Simulation summary

tetragonal GeMo<sub>2</sub>Si<sub>7</sub>W<sub>2</sub> (P4mm, #99), neutral V<sub>Ge</sub> center, 48-atom supercell; HSE12s; near-Fermi-level density of states (DOS, window half-width ≈ 0.4 eV) 0.208 states/eV per atom
BaWO4 (P21/m), (001) surface, 21.8 Å film; DFT (PBEsol); EA 4.04 eV
InGa7N7As (Pm), neutral N vacancy (site 3 of 7), 32-atom cell; HISS; near-Fermi-level density of states (DOS, window half-width ≈ 0.4 eV) 0.096 states/eV per atom
Pd2Zn5, (100) film, about 13 Å thick, with Mg for the outermost Zn; DFT (PBEsol); work function Φ 4.04 eV
hexagonal In<sub>2</sub>PtY<sub>6</sub> (P-62m, #189), Pb<sub>In</sub> center, site fraction 1/6; DFT (PBEsol); ΔE<sub>sub</sub> -0.34 eV
tetragonal Hg<sub>7</sub>STe<sub>6</sub> (I-4m2, #119), Cu<sub>Hg</sub> center (site 4 of 4), site fraction 1/14; PET-OMat-S (machine-learned potential); ΔE<sub>sub</sub> 0.28 eV
B20 AlPt (P2<sub>1</sub>3, #198), substitutional vanadium on the aluminum site, site fraction 1/32; hybrid DFT (HSE06); near-Fermi-level density of states (DOS, window half-width ≈ 0.4 eV) 0.123 states/eV per atom
orthorhombic Co<sub>4</sub>Ge<sub>2</sub>Si<sub>2</sub>Ta<sub>3</sub> (Immm, #71); DFT (r2SCAN); heat of formation -0.42 eV/atom
cubic Mo<sub>15</sub>Ta (Pm-3m, #221), W<sub>Mo</sub> center (site 2 of 4), site fraction 1/30; r2SCAN+SOC (remark: doubtful: it includes the strain energy of another functional's geometry); ΔE<sub>sub</sub> 0.02 eV
rhombohedral B<sub>2</sub>PSb (R3m, #160), (11-20) slab, t<sub>film</sub> = 3.5 Å; TM; ionization potential (IP) 5.39 eV
cubic CaCu<sub>7</sub>O<sub>12</sub> (Im-3, #204), neutral C<sub>i</sub> center, 40-atom supercell; DFT (r2SCAN); near-Fermi-level density of states (DOS, window half-width ≈ 0.4 eV) 0.365 states/eV per atom
monoclinic AgS<sub>4</sub>Sn<sub>2</sub>Y (P2/m, #10); DFT (PBEsol); V/N 22.2 Å³/atom
rhombohedral CrGeMn<sub>2</sub>S<sub>6</sub> (R3, #146), neutral Cu<sub>i</sub> center, 30-atom supercell; r2SCAN+rVV10; near-Fermi-level density of states (DOS, window half-width ≈ 0.4 eV) 0.314 states/eV per atom; spin polarisation of the electronic states near the Fermi level 51.56 %; net spin magnetization integrated over the cell 31.96 μB; largest single-site spin moment (m<sub>max</sub>) 4.132 μB
monoclinic Al<sub>3</sub>In<sub>5</sub>Sb<sub>8</sub> (Cm, #8), neutral V<sub>In</sub> center (site 4 of 5), 48-atom supercell; DFT (LDA) (remark: doubtful); net spin magnetization integrated over the cell 0.000 μB; largest single-site spin moment (m<sub>max</sub>) 0.000 μB
orthorhombic BNi<sub>2</sub>Pd (Cmcm, #63), C<sub>B</sub> center, site fraction 1/6; r2SCAN+SOC; near-Fermi-level density of states (DOS, window half-width ≈ 0.4 eV) 0.645 states/eV per atom
KCuH2 (C2/m), (110) surface, 8.3 Å film; hybrid DFT (HSE06); EA 1.21 eV
hexagonal Al<sub>3</sub>In<sub>2</sub>PdY<sub>3</sub> (P-62m, #189), (10-10) slab, t<sub>film</sub> = 6.2 Å; DFT (LDA) (remark: doubtful: it includes the strain energy of another functional's geometry); E<sub>surf</sub> 1.50 J m-2
tetragonal NV<sub>8</sub> (P4<sub>2</sub>/mnm, #136), (100) slab, t<sub>film</sub> = 8.6 Å; r2SCAN+rVV10; near-Fermi-level density of states (DOS, window half-width ≈ 0.2 eV) 1.004 states/eV per atom
monoclinic STe<sub>7</sub>W<sub>4</sub> (Pm, #6), Se<sub>Te</sub> center (site 6 of 7), site fraction 1/14; hybrid DFT (HSE06); computed max. energy gap near E<sub>F</sub> 0.970 eV; computed energy of the lowest unoccupied state relative to the highest occupied state 0.970 eV
rhombohedral GaIn<sub>5</sub>N<sub>6</sub> (R3, #146), P<sub>N</sub> center (site 4 of 4), site fraction 1/12; DFT (r2SCAN); ΔE<sub>sub</sub> 0.70 eV
cubic rubidium hexaiodopalladate, (111) slab, t<sub>film</sub> = 19.1 Å; LAK (remark: doubtful: it includes the strain energy of another functional's geometry); E<sub>surf</sub> 0.10 J m-2
tetragonal LaMo<sub>2</sub>O<sub>8</sub>Rb (P4/nnc, #126); DFT (PBEsol); computed max. energy gap near E<sub>F</sub> 3.808 eV; computed energy of the lowest unoccupied state relative to the highest occupied state 3.808 eV
cubic Ba<sub>2</sub>CdO<sub>6</sub>Po (Fm-3m, #225), I<sub>Po</sub> center, site fraction 1/4; PET-MAD-S 1.6 (machine-learned potential); ΔE<sub>sub</sub> 0.65 eV
rhombohedral Ag<sub>4</sub>In (R-3m, #166), (10-11) slab, t<sub>film</sub> = 7.7 Å; DFT (r2SCAN); near-Fermi-level density of states (DOS, window half-width ≈ 0.2 eV) 0.323 states/eV per atom
monoclinic Nb<sub>2</sub>O<sub>8</sub>TiZn (P2, #3), neutral V<sub>O</sub> center (site 3 of 4), 24-atom supercell; DD-RSH-CAM; computed max. energy gap near E<sub>F</sub> 3.024 eV; computed energy of the lowest unoccupied state relative to the highest occupied state 1.809 eV
monoclinic iodine (I) (C2, #5), Cl<sub>I</sub> center (site 3 of 4), site fraction 1/24; rVV10 (remark: doubtful); lattice parameter a 7.690 Å; c 14.69 Å; average of the 2 shortest interatomic distances from the doping site 2.768 Å; change in average atomic volume -1.588 %
rhombohedral CsHSe (R3m, #160); hybrid DFT (HSE06); m<sub>e</sub>* 0.34 m₀
tetragonal BaHfN<sub>2</sub> (P4/nmm, #129); r2SCAN50; computed max. energy gap near E<sub>F</sub> 4.957 eV; computed energy of the lowest unoccupied state relative to the highest occupied state 4.957 eV; vs measured: band gap = 2.17 eV (polycrystal, optical absorption edge)
rhombohedral BaMo<sub>6</sub>Te<sub>8</sub> (R-3, #148), neutral Mo<sub>Te</sub> center (3-fold site), 30-atom supercell; DFT (r2SCAN); mean radial displacement of the defect's first coordination shell (positive outward) 0.018 Å; displacement d<sub>max</sub> of the most displaced host atom 0.122 Å
ilmenite CdSnO3 (R-3); DD-RSH-CAM; computed max. energy gap near E<sub>F</sub> 3.658 eV; computed energy of the lowest unoccupied state relative to the highest occupied state 3.658 eV; vs measured: band gap = 3.07 eV (ilmenite)
hexagonal terbium(III) oxide; DFT (r2SCAN); computed energy band gap 0.72 eV; vs measured: Tb2O3 (Ia-3): band gap = 3.7 eV
monoclinic Pb<sub>3</sub>S<sub>2</sub>Se (P2<sub>1</sub>/m, #11), (010) slab, t<sub>film</sub> = 12.0 Å; GAM; EA 2.85 eV